SnSi₄CGe₄ (space group R3m) was studied in r²SCAN, where its formation energy per atom equals 0.30 eV atom⁻¹.
NiFe (space group R-3m) (-1% uniaxial strain along [11-20]) was studied in PBE, where its magnetic moment equals 1.53 Bohr magnetons per atom. In experiments on unstrained Fe0.5Ni0.5 (alloy, Fm-3m), the saturation moment per atom is 1.56 μB (single crystal, 300 K, disordered, volume magnetization).
Within LDA, IrPt₂NiSi₂ (space group R-3m) (pressure: 2 GPa) is found to have a cell length a of 3.344 angstrom, a cell length c of 26.59 angstrom, a ρ_calc of 13.49 g/cm^3, a mean NN distance of 2.376 angstrom, a shortest Ir nearest-neighbour distance of 2.690 angstrom and a maximum first-shell Ir–neighbour separation r_max of 2.690 angstrom.
ordered Cd₀.₅Hg₀.₅Te (space group P3m1) (pressure: 1 GPa) was studied in PBEsol, where its average volume per atom equals 33.5 A^3/atom.
Within r²SCAN, B2 AuZn (space group Pm-3m) is found to have a near-Fermi-level density of states (DOS, window half-width ≈ 0.2 eV) of 0.227 states/eV per atom.
MgSc₂S₄ (space group Fd-3m) was studied in PBEsol, where its formation energy per atom equals -1.82 eV atom⁻¹.
Within PBEsol, KCaZrBiO₆ (space group F-43m) (same cell size and shape as KCaZrNbO₆) is found to have an average electron effective mass of 0.35 m0.
SnTe₂ (space group Fd-3m) was studied in PBEsol, where its average volume per atom equals 30.4 A^3/atom.
Within PBE, ordered In₀.₅Al₀.₅Sb (space group Cm) (+1% isotropic strain within the (100) plane) is found to have a cell length a of 6.403 angstrom, a length of lattice vector b of 5.803 angstrom, a cell length c of 6.470 angstrom, a ρ_calc of 6.092 g/cm^3, a mean NN distance of 2.859 angstrom and a shortest In nearest-neighbour distance of 2.976 angstrom.
TiSi (space group Cmmm) (+1.2% isotropic strain within the (100) plane) was studied in r²SCAN, where its near-Fermi-level density of states (DOS, window half-width ≈ 0.2 eV) equals 0.524 states/eV per atom.
Within vdW-DF2, Lu (space group P63/mmc) (at 6 GPa) is found to have a calculated electronic band gap of 0.00 eV. As measured, Lu (P63/mmc) at ambient pressure has a band gap of 0 eV (a metal, no gap).
Within PBEsol, an ultrathin sheet of PbTe is found to have a calculated electronic band gap of 1.12 eV.